[GGA-PBEsol] Mg2ZnO3 in P-3m1, (11-20) surface, 9.0 Å film: calculated lowest direct bandgap = 1.463 eV
[optB88-vdW] monoclinic WMoSe4 in C2/m, two-dimensional crystal, 2 ML: E_vac − E_VBM = 5.2 eV
[GGA-PBEsol] monoclinic Pt2GeSi in P21/m, (010) facet, 3.6 Å thick: calculated band-gap energy = 0.0 eV
[r²SCAN+rVV10] monoclinic Hf2ZrS2Se4 in Cm, two-dimensional crystal, 1-layer slab: calculated band-gap energy = 0.9 eV
[HSE06@PBE] monoclinic Ge5STe4 in Cm, (010) facet, 8.3 Å thick: calculated band-gap energy = 1.2 eV
[rigid-ion Morse (force field)] monoclinic Mg5ZnSi2O10 in C2/m: modulus of rigidity (Hill average) = 71.77 GPa, isotropic Young's modulus in the Voigt–Reuss–Hill (VRH) scheme = 185.3 GPa, max. Γ phonon freq. (computed cell) = 972.2 cm^-1, polycrystalline Poisson's ratio ν (Hill average) = 0.291, polycrystalline P-wave velocity = 8.348 km s⁻¹, S-wave velocity of the polycrystalline material = 4.535 km s⁻¹
[PET-OMat-S (machine-learned potential)] monoclinic Ti2Ni2GeSi in P21/m: bulk elastic modulus = 160 GPa
[GGA-PBE] rhombohedral GeSi3 in R3m: heat of formation = 0.0 eV atom⁻¹
[PET-OMat-S (machine-learned potential)] orthorhombic Al3PAs2 in Imm2, C substituting for P, 1 in every 5 substituted: energy of substitution = 2.0 eV
[HSE06@PBE] SiGe in P63/mmc, (0001) surface, 19.3 Å film, hydrogen-capped: calculated lowest direct bandgap = 1.448 eV
[PBE0@PBE] monoclinic GeSiO4 in P21, (001) facet, 7.0 Å thick: E_vac − E_VBM = 9.9 eV
[PET-OMAD-S (machine-learned potential)] rhombohedral ReRu in R-3m, (11-20) facet, 8.1 Å thick: surface energy per unit area = 3.2 J/m^2
[PBE+D3(BJ)] tetragonal SnCuO2 in P4mm, two-dimensional crystal, 3 ML (remark: doubtful): WF = 5.1 eV
[GGA-PBEsol] trigonal Hf3CN2 in P-3m1: near-Fermi-level density of states (DOS, window half-width ≈ 0.4 eV) = 0.248 states/eV per atom
[GGA-PBEsol] CrBr3 (chromium tribromide), two-dimensional crystal: highest spin magnetic moment among all atomic sites = 2.767 μB
[LDA] beta-Si3N4 in P63/m: average volume per atom = 10 Å³ per atom [experimental value: volume = 10.39 Å³/atom (150 K, diffraction)]